DFT results

Experimentally, Ni3Al (Cu3Au type, Pm-3m) has a band gap of 0 eV (a metal, no gap). We ran WC on Ni3Al (space group Fm-3m) and found that its calculated band gap is 0.00 eV.
We ran GGA-PBEsol on MgNiCr4O8 (space group F-43m) (+3.6% biaxial strain in the (111) plane, other dimensions held) and found that its calculated band gap is 0.00 eV.
As measured, PbSnO3 (Fd-3m) at ambient pressure has a band gap of 2.8 eV (powder, UV-vis diffuse reflectance). We ran HSE on PbSnO3 (space group P4mm) (at 4 GPa) and found that its calculated band gap is 3.03 eV.
We ran PBE0 on trigonal ordered InTe0.25Se0.5S0.25 (space group P3m1, no. 156) (P3m1 chemical order, 25% hetero-pairs) and found that its calculated band gap is 1.57 eV.
When TmYAg2 (space group Fm-3m) is calculated with GGA-PBE, the calculated band gap is 0.00 eV.
When hexagonal AlN3Y2 (space group P63mc, no. 186) is calculated with GGA-PBEsol, the calculated band gap is 1.74 eV.
When orthorhombic ordered In0.5Al0.5P0.5As0.5 (space group Pmm2, no. 25) ((001) biaxial strain, ε = +1.2%) is calculated with GGA-PBEsol, the calculated band gap is 0.75 eV.
When CdZnS2 (space group P-4m2) (+2% uniaxial strain along [110], other dimensions held) is calculated with GGA-PBEsol, the calculated band gap is 1.50 eV.
We ran GLLB-SC on trigonal Cd2PbSe4Zn (space group P3m1, no. 156) (at 3 GPa) and found that its calculated band gap is 2.09 eV.
We ran HSE06@PBE on monoclinic ordered Ga0.75Al0.25P (space group Cm, no. 8) ((001) biaxial strain, ε = -1.5%) and found that its calculated band gap is 2.08 eV.
In the lab, Al0.25Ga0.25In0.5P (alloy, F-43m) shows a band gap of 2.25 eV (disordered alloy, at direct-indirect crossover composition). When In2GaAlP4 (space group Pmm2) is calculated with GGA-PBEsol, the calculated band gap is 1.29 eV.
We ran GGA-PBEsol on BaAl2TiO6 (space group R32) and found that its calculated band gap is 1.56 eV.
We ran GW (G0W0@PBE) on orthorhombic ordered Sn0.5Ge0.5S (space group Pmn21, no. 31) (at 8 GPa) and found that its calculated band gap is 0.58 eV.
When CV (Fm-3m) is measured, the band gap is 0 eV (NaCl type, a metal, no gap). When B1 CV is calculated with GGA-PBEsol, the calculated band gap is 0.00 eV.
When tetragonal ordered Ti0.25Zr0.75O2 (space group I4/mmm, no. 139) (same cell size and shape as HfZr3O8) is calculated with HSE, the calculated band gap is 3.18 eV.
We ran HSE on monoclinic CO4Sn (space group C2, no. 5) (at 7.5 GPa) and found that its calculated band gap is 2.75 eV.
When monoclinic CuIn4 (space group C2/m, no. 12) (at 3 GPa) is calculated with GGA-PBEsol, the calculated band gap is 0.00 eV.
Experimentally, LiInO2 (I41/amd) has an optical gap of 4.0 eV (from a Tauc plot, at an unstated temperature, by diffuse reflectance, on a powder). When LiInO2 (space group P4/nmm) (-0.75% biaxial strain in the (001) plane) is calculated with HSE06@PBE, the calculated band gap is 2.62 eV.
When trigonal ordered Zn2Ge0.5Si0.5O4 (space group P3m1, no. 156) is calculated with HSE06@PBE, the calculated band gap is 3.84 eV.
We ran DFT-LDA on monoclinic CGeSn6 (space group Pm, no. 6) and found that its calculated band gap is 0.00 eV.
We ran HSE06+D3(BJ) on Li2La2PbSi2 (space group Cmc21) and found that its calculated band gap is 0.00 eV.
When tetragonal Ag3Ni3Sn2 (space group P-4m2, no. 115) ((110) biaxial strain, ε = -3%) is calculated with PBE+SOC, the calculated band gap is 0.00 eV.
Measurements on unstrained Cu2O (Pn-3m) find a band gap of 2.1 eV (298 K). We ran GW (G0W0@LDA) on cuprite (Cu2O) ((001) biaxial strain, ε = +3%) and found that its calculated band gap is 1.17 eV.
We ran rSCAN on BeAu4O6 (space group R-3m) and found that its calculated band gap is 0.54 eV.